Computed values

[PW91] c-boron nitride, biaxially strained by -0.5% in the (111) plane: volume per atom = 5.9 A^3/atom [measured: unstrained BN (F-43m): volume 5.91 Å³/atom (diffraction)]
[vdW-DF-C09] YGa2 [P6/mmm]: volume per atom = 20.4 A^3/atom [measured: volume 21.05 Å³/atom (diffraction)]